Formula  Space group  System  experiment  Functional  Calculated band gap [eV]
KCuCl2  I-42d  +0.75% biaxial strain in the (001) plane  -  HSE06  3.02
rhombohedral bismuth selenobromide  R3m  -  BiSeBr (Pnma): optical gap 1.54 eV (light polarised E perpendicular to c)  HSE06+D3(BJ)  1.82
monoclinic Li4Ag3AuS4  C2/m  -  -  HSE06  2.47
cubic cesium sodium indium chloride  Fm-3m  -  optical gap 4.9 eV (powder, UV-vis absorption)  B1WC  4.55
trigonal GaAl2P3  P3m1  under uniaxial strain of -0.8% in the [0001] direction  -  DD-r²SCANH  2.36
Ge5Si3  Pm  +1.2% biaxial strain in the (001) plane  -  vdW-DF2  0.22
KAgZn3SO3  Cm  -  -  PBEsol  0.58
Au2GeTe3  Cmc21  on the lattice of Au2SiTe3  -  HSEsol  0.88
tetragonal RbMgAgTe2  I-4m2  keeping the CsMgAgTe2 lattice  -  LC-ωPBE  6.77
tetragonal ZrTi3Cu4  P4mm  -  -  HSE06  0.00
tetragonal Au3AgBi2  I4/mmm  -  -  HSE06  0.00
γ-magnesium silver antimonide  -  -  MgAgSb (I-4c2): band gap 0.16 eV (estimate from experiment)  HSE06  0.00